BaSnS2 [P21/c] by AM05 -> calculated min. direct gap 1.74 eV; vs expt.: band gap 2.4 eV (monoclinic)
CoP₃ [Im3̄] by PBE+D3 -> K0 163 GPa; vs expt.: bulk modulus 152 GPa (skutterudite)
TlTiO(PO4) [Pna21] by PBE+D3 (remark: D3 may have made this false) -> electronic dielectric constant 4.49
Zn₂MoO₄(SeO₃) [P2₁] by revPBE+D3 (remark: D3 may have made this false) -> lattice parameter a 5.173 angstrom, b 8.318 angstrom, lattice constant c 7.267 angstrom, unit-cell angle β 98.92 °
orthorhombic BaSi₂O₅ by revPBE+D3 -> εs 8.3; vs expt.: static permittivity 6.7 (polycrystal, 92% dense, Hakki-Coleman resonator)
beta-PdH by PBE+D3 -> elastic stiffness constant C33 229 GPa, elastic stiffness constant C44 67.5 GPa, elastic stiffness constant C66 67.5 GPa
B19 MoPt by PBE+D3 -> volume per atom 14.9 Å³ per atom
SrCu₂O₂ [I4₁/amd] by HSE06 hybrid DFT -> calculated VBM–CBM gap 3.23 eV; vs expt.: band gap 3.2 eV (p-type)
Cr₃B₄ [Immm] by B3LYP -> site-resolved spin magnetic moment of Cr 2.29 μ_B
Rh₂S₃ [Pbcn] by r2SCAN+D3 -> lattice parameter a 8.471 angstrom, b 5.980 angstrom, lattice constant c 6.135 angstrom; vs expt.: a = 8.462, b = 5.985, c = 6.138 Å (diffraction, on the paper's own axes)
211 MAX phase Cr₂AlC by BEEF-vdW -> lattice parameter a 2.850 angstrom, lattice constant c 12.752 angstrom; vs expt.: a = 2.86, c = 12.8 Å
CdP₄ [P2₁/c], structure from r2SCAN relaxation by GLLB-SC -> calculated min. direct gap 1.17 eV; vs expt.: band gap 1.15 eV (monoclinic, polycrystal, thermal gap from electrical measurements, resistivity and Hall constant)
alpha-Sm by optB86b-vdW (remark: 4f moments left out) -> site-resolved spin magnetic moment of Sm 0.00 μ_B; vs expt.: ordered moment 0.1 μB (rhombohedral, for Sm)
cubic Laves phase YFe₂ by PET-OMat (a learned potential that was trained on PBE), at its own relaxed structure and not DFT's -> volume per atom 15.8 Å³ per atom
BaCuB₂O₅ [C2] by HSEsol -> calculated VBM–CBM gap 3.79 eV
gillespite I (BaFeSi₄O₁₀) by PBE+U -> shear modulus (isotropic average) 27.1 GPa, isotropic Young's modulus 73.2 GPa, aggregate Poisson's ratio 0.349, elastic stiffness constant C11 160 GPa, elastic stiffness constant C12 79.2 GPa, elastic stiffness constant C13 51.4 GPa